Computed values

PBE run on Hg4 Se1 Te3 in R3m, no. 160, -0.5% uniaxial strain along [0001] finished: strain energy = 0.146 meV atom⁻¹, uniaxial tensile stress (negative in compression) = -0.247 GPa
r2SCAN+rVV10 run on Mo1 Te4 V1 in P-6m2, no. 187, on the lattice of WMoTe4 finished: max. atomic spin moment m_s = 1.195 Bohr magnetons
SevenNet-l3i5 (machine-learned potential) run on C1 O1 Tl2 in P3m1, no. 156 (remark: without LO-TO splitting) finished: highest phonon wavenumber at q = 0 (without LO–TO splitting) = 451 cm-1
PW91 run on GaS, sheet, +1.6% uniaxial strain along a shortest lattice vector finished: strain energy = 1.495 meV atom⁻¹, σ_2D (uniaxial, tensile positive) = 1.107 N/m
PBE run on Ge3 Ni3 Pt1 Si1 in Pm, no. 6 finished: formation energy per atom = -0.39 eV per atom
RPBE run on In2Ga3YN6 in P3m1 finished: electron effective mass = 0.12 mₑ
LDA run on Au3 Sn1 in P-6m2, no. 187, at 7.5 GPa finished: mean density of states in a window of roughly ±0.2 eV centred on E_F = 0.307 states/eV per atom, average electron speed at the Fermi level = 11.47 10⁵ m/s
PBEsol run on NiSi in P63/mmc, started as wurtzite finished: mean atomic volume = 15.0 Å³ per atom [lab value: NiSi (Pnma): volume = 12.09 Å³/atom (diffraction)]
PET-MAD-S 1.6 (machine-learned potential) run on As3 Ga4 In4 P5 in P1, no. 1 finished: frequency of the lowest Γ-point optical mode (negative values denote imaginary frequencies) = 54.65 cm-1
MACE-MPA-0 (machine-learned potential) run on CdMnTe2 in P4/mmm (remark: not the ground state) finished: formation energy per atom = -0.18 eV per atom
PBE+U run on Eu1 Pd6 Si6 in Ibam, no. 72 finished: unit cell dimension a = 8.081 Å, unit-cell parameter b = 8.373 Å, length of lattice vector c = 12.28 Å
PBE0@PBE run on rock-salt NaBr in Fm-3m, no. 225, +3% uniaxial strain along [001] finished: calculated bandgap = 5.89 eV [lab value: unstrained NaBr (Fm-3m): band gap = 7.1 eV]
PW91 run on Nb1 O2, two-dimensional structure, +1.6% uniaxial strain along a shortest lattice vector, other dimensions held (remark: doubtful: the cells may differ in a second way, such as a distortion that only some of them made, so their differences needn't come from the stated change) finished: mean density of states in a window of roughly ±0.2 eV centred on E_F = 0.671 states/eV per atom
rev-vdW-DF2 run on B6N5Sb in P-6m2 finished: mean density of states in a window of roughly ±0.4 eV centred on E_F = 0.086 states/eV per atom
PBE+D3(BJ) run on Mg3 O4 Zn1 in Pmmm, no. 47, +3.38% shear strain between [001] and [100] finished: directionally averaged hole effective mass (harmonic mean) = 1.455 mₑ
RPBE run on C4 Mo1 W3 in Amm2, no. 38 finished: mean atomic volume = 10.6 Å³ per atom